According to r²SCAN-L, Ti₄NiRh (P4/mmm) (ε_biax = -3% in the (001) plane) (remark: doubtful: the average over energy may be far from the value at the Fermi level itself, and can even change the other way) has a density of states within about 0.2 eV of the Fermi level of 0.708 states/eV per atom.
At the rev-vdW-DF2 level, TaReTe4 (Amm2) shows a density of states within about 0.4 eV of the Fermi level of 0.702 states/eV per atom and an energy relative to the Pmmn order of 118.8 meV/atom.
At the HSE06 level, FePTe (P2₁/c) shows a mean distance from the P site to its 4 nearest neighbours of 2.303 Å.
At the HSE06+D3 level, thiourea (CH₄N₂S) phase VI (Pnma) (under 2 GPa) shows a calculated band gap of 4.32 eV.
At the r²SCAN level, V₂Mn₃CoPb₂ (R3m) shows a density of 11.13 g/cm³, a mean distance to the nearest neighbour of 2.578 Å, a lattice constant a of 4.275 Å, a lattice constant c of 20.93 Å and a mean distance from the Pb site to its 8 nearest neighbours of 2.617 Å.
At the PBEsol level, Cu₃Ag (P6₃/mmc) shows a density of states within about 0.2 eV of the Fermi level of 0.325 states/eV per atom.
According to PBEsol+DMFT, Mo₂CrPtN (P4/mmm) has a calculated band gap of 0.00 eV.
At the r²SCAN level, Be2CuGaTe4 (I-42m) shows an elastic Debye temperature of 281.5 K.
At the BLYP level, YNi₃Al₂ (Cmmm) shows a calculated band gap of 0.00 eV.
At the PBEsol level, In₂F₃ (C2/m) (ε_biax = +1.5% in the (001) plane) shows an energy relative to the unstrained cell of 0.995 meV/atom and a mean in-plane stress, positive in tension of 0.818 GPa.
According to PBEsol, V₄Pd (Fmmm) (under 12 GPa) has a density of states within about 0.2 eV of the Fermi level of 1.144 states/eV per atom, a shear modulus (Hill average) of 58.79 GPa, a Young's modulus (Hill average) of 163.7 GPa, a Poisson's ratio (Hill average) of 0.392, a longitudinal speed of sound in a polycrystal of 6.373 km/s and a transverse speed of sound in a polycrystal of 2.681 km/s.
According to CHGNet 0.3.0 (machine-learned potential), Gd2S3-type yttrium oxide (Pnma) (under 2.5 GPa) has a volume of 12.9 Å³/atom. Experimentally, Y2O3 (Ia-3) at ambient pressure has a volume of 14.81 Å³/atom (diffraction).
According to HSE06, ZrPd₅Ga (P4/mmm) (remark: without LO-TO splitting) has a highest zone-center phonon frequency of 245 cm-1.
According to TPSS, SrAg₂SnS₄ (I222) (remark: doubtful: it includes the strain energy of another functional's geometry) has a formation energy of -0.74 eV/atom.
According to MACE-MPA-0 (machine-learned potential), NaTlMnH₆ (F4̄3m) (remark: not the ground state; without LO-TO splitting) has a highest zone-center phonon frequency of 1697 cm-1.
At the LDA+SOC level, diiron silicide (Fe₂Si) (P3̄m1) shows a density of states within about 0.2 eV of the Fermi level of 0.693 states/eV per atom, a largest spin moment on one atom of 2.390 μB and a largest orbital moment on one atom, in size of 0.049 μB.
At the HSE06+D3(BJ) level, HfSn3S5Te3 (P3m1) shows a calculated band gap of 0.00 eV.
At the PBEsol level, AgCo₄Ni₃ (P3m1) shows a volume of 11.2 Å³/atom.
According to r²SCAN, Mg₃LuTi₂N₃O₃ (C2/m) has a density of 5.849 g/cm³, a mean distance to the nearest neighbour of 2.109 Å, a lattice constant a of 9.728 Å, a lattice constant b of 4.355 Å, a lattice constant c of 6.144 Å and a β of the conventional cell of 108.9 °.
At the MACE-MPA-0 (machine-learned potential) level, AgCu₄NiSn₂ (Pmm2) (-2% uniaxial strain parallel to [010]) shows a volume of 14.9 Å³/atom.
According to PBEsol, Mg₄Rh₂PtAu (R3̄m) has a volume of 15.2 Å³/atom.
At the PET-MAD-S 1.6 (machine-learned potential) level, Cu₂ZnSnS₂Se₂ (Fmm2) shows a volume of 21.5 Å³/atom.
According to OFR2, LaCrC2 (Amm2) (at 8 GPa) has a calculated band gap of 0.00 eV.
According to PBEsol, murdochite-type Mg₆MnO₈ (-1% uniaxial strain parallel to [001]) has a volume of 9.7 Å³/atom.